Calculations on rhombohedral bismuth cobalt iron oxide Bi2CoFeO6 (R3) with r2SCAN yield an energy of formation of -1.35 eV per atom.
Calculations on a tetragonal Fe4CoSiB2(111) slab (I4/mcm) with r2SCAN yield a surface energy of 2.37 J/m².
With r2SCAN, we obtain for triclinic lithium nickel niobium oxide Li5NiNb6O18 (P1) a bulk modulus of 130 GPa.
With r2SCAN, we obtain for the (001) surface of AgIn2AsS2 (I-4m2) a surface energy of 0.26 J/m².
With HSE06, we obtain for Li5TiP3 (C2/c) a net moment of 0.00 μB per atom.
With band alignment (HSE06, as a correction to r2SCAN+rVV10), we obtain for a tetragonal silver cadmium aluminum telluride AgCd2AlTe4(110) slab (I-42m) (remark: about 0.3 eV more on a face of like energy) a margin for making hydrogen at pH 7 by HSE06 of 0.29 eV.
Calculations on the (10-11) surface of Sc2ZnO (R-3m) with r2SCAN yield a surface energy of 1.40 J/m².
Calculations on rhombohedral ordered SnTe0.875S0.125 (R3m) with r2SCAN+rVV10 yield a density of 6.21 g/cm³, an energy above competing phases of 21 meV/atom, a cohesive energy of 3.31 eV/atom and a states at Fermi level of 0.00 per eV per atom.
With r2SCAN, we obtain for monoclinic silver tin telluride Ag2SnTe3 (Cc) a calculated band gap of 0.08 eV. Measurements on Ag2SnTe3 (phase not stated) find a band gap of 0.08 eV (electrical).
With r2SCAN, we obtain for the (001) surface of Cu2InGaS4 (I-42m) (remark: on (001), C next to Cu, H to Cu and S) a barrier to splitting adsorbed CH4 in r2SCAN of 2.17 eV, a barrier to splitting gaseous CH4 in r2SCAN of 2.098 eV and a transition-state energy for splitting CH4 in r2SCAN of 2.10 eV.
With HSE06, we obtain for orthorhombic thallium lead oxide Tl2PbO4 (Pnma) a calculated least direct gap of 2.29 eV, a calculated band gap with spin-orbit coupling of 2.12 eV, a density of 10.95 g/cm³ and an energy above competing phases of 65 meV/atom.
Calculations on rhombohedral Zn2CoTeO6 (R3) with r2SCAN+U yield a volume of 10.8 Å³ per atom.
With r2SCAN+rVV10, we obtain for rhombohedral Sc2SbTe (R-3m) a calculated band gap of 0.00 eV.
Calculations on orthorhombic intermetallic Mn2RhPb3 (Cmmm) with r2SCAN yield a largest atomic moment of 3.93 μB, a magnetisation of 0.00 T, a size of the spin polarisation at Fermi level of 0.00 % and a lead of parallel spins over the best other order of -38 meV per magnetic atom.
With r2SCAN, we obtain for the (211) surface of sulvanite-type Cu3VTe4 (P-43m) (remark: may be polar) a surface energy of 0.55 J/m².
With r2SCAN+rVV10, we obtain for Bi3GaS6 (Cmc21) a net moment of 0.00 μB per atom.
With G0W0 with spin-orbit coupling, we obtain for orthorhombic cadmium zinc sulfide Cd2ZnS3 (Imm2) a calculated band gap of 2.61 eV.
With HSE06, we obtain for monoclinic Ba8Zn7Pt(CO3)8F16 (Pm) a calculated band gap of 3.82 eV.
Calculations on La5Sb4Te (Immm) with r2SCAN+rVV10 yield a shear modulus of 33 GPa and a Young's modulus of 84 GPa.
Calculations on hexagonal molybdenum gallium carbide Mo2Ga2C (P63/mmc) with r2SCAN yield a density of 7.88 g/cm³, an energy above competing phases of 19 meV/atom, a cohesive energy of 5.06 eV/atom and a states at Fermi level of 0.35 per eV per atom.
Calculations on Sr2CuO3 (Immm) with r2SCAN+rVV10 yield a largest atomic moment of 0.46 μB, a magnetisation of 0.00 T and a lead of parallel spins over the best other order of -74 meV per magnetic atom. In the lab, it shows an ordered moment of 0.06 μB (orthorhombic chain cuprate, single crystal, for Cu, muon spin rotation and neutron diffraction).
With r2SCAN, we obtain for TiFe6Ga6 (Immm) a largest atomic moment of 2.50 μB, a magnetisation of 0.90 T, a size of the spin polarisation at Fermi level of 37 % and a lead of parallel spins over the best other order of 24 meV per magnetic atom.
Calculations on Pd on Ag's site in Ag3AsSe4 (Pmn21) with r2SCAN+rVV10, against HSE06's band edges yield a defect's deepest level, from the nearer band edge of 0.39 eV, a defect's donor level, below the conduction-band bottom of 0.53 eV, a defect's acceptor level, above the valence-band top of 0.83 eV, a defect's classical barrier to capture of 0.41 eV and a peak energy of the acceptor's emission of 0.42 eV.
With r2SCAN, we obtain for a neutral Nb vacancy (V_Nb) in orthorhombic intermetallic NbNi2Ir (Cmcm) (Nb-rich conditions) a defect formation energy of 4.00 eV.